Calculated properties

With r²SCAN, we obtain for W2S5O (I4/mmm, tetragonal) a volume of 23 Å³/atom. Calculations on HfGe2SiO8 (Pm, monoclinic) with PBEsol yield a volume of 10 Å³/atom. Calculations on rock-salt aluminium phosphide with PBE yield a volume of 16 Å³/atom. Calculations on BiSb7Te12 (R3m, rhombohedral) with PET-OMat-S+D3(BJ) (machine-learned potential) yield a volume of 32 Å³/atom. With SevenNet-0 (machine-learned potential), we obtain for tetragonal hafnia a volume of 11 Å³/atom. In the lab, HfO2 (P21/c) shows a volume of 11.53 Å³/atom (diffraction). Calculations on hexagonal nickel monosulfide with PBEsol yield a volume of 13 Å³/atom. In the lab, it shows a volume of 13.71 Å³/atom (300 K, diffraction). Calculations on AlGa3Sb4 (P3m1) with MACE-MPA-0 (machine-learned potential) yield a volume of 30 Å³/atom. Calculations on Ga3AlSbPAs2 (Pm) with PBEsol yield a volume of 23 Å³/atom. With MACE-MPA-0 (machine-learned potential), we obtain for MnFeCo2 (P4/mmm) a volume of 12 Å³/atom. With PBEsol, we obtain for KNaTaNbO6 (R3m, rhombohedral) a volume of 13 Å³/atom. With LDA, we obtain for Ba2ZrTaO6 (Fm-3m, cubic) a volume of 14 Å³/atom. Calculations on BST50 (BaSrTi2O6) (P4/mmm, tetragonal) with MACE-MPA-0+D3(BJ) (machine-learned potential) yield a volume of 12 Å³/atom. With PBE, we obtain for 1T-nickel ditelluride a volume of 23 Å³/atom. In the lab, it shows a volume of 22.94 Å³/atom (diffraction). With PBEsol, we obtain for TiSiC2 (P3m1, trigonal) a volume of 11 Å³/atom. With PBEsol, we obtain for platinum (Pt) a volume of 15 Å³/atom. When it is measured, the volume is 15.08 Å³/atom (diffraction). With r²SCAN+rVV10, we obtain for AlGaZnO4 (Imma, orthorhombic) a volume of 10 Å³/atom. Calculations on Ti3F6Br4Cl2 (C2/m) with optB88-vdW yield a volume of 24 Å³/atom. Calculations on ordered HgS0.5Te0.5 (R3m, rhombohedral) with Stillinger-Weber (force field) yield a volume of 29 Å³/atom. Calculations on HfZrTi2Nb2N6 (C2, monoclinic) with PBEsol yield a volume of 11 Å³/atom. With PBEsol, we obtain for ordered Sc0.5In0.5N (R-3m, rhombohedral) a volume of 12 Å³/atom. With PBEsol, we obtain for zinc-blende GaAs (F-43m) a volume of 23 Å³/atom. Measurements on it find a volume of 22.59 Å³/atom (diffraction). Calculations on MgZn2Cd2O5 (Cm, monoclinic) with SevenNet-l3i5 (machine-learned potential) yield a volume of 14 Å³/atom. With PBEsol, we obtain for CaMgF4 (P4/mmm) a volume of 12 Å³/atom. Calculations on Hf2W2N5 (C2/m, monoclinic) with PBEsol yield a volume of 11 Å³/atom.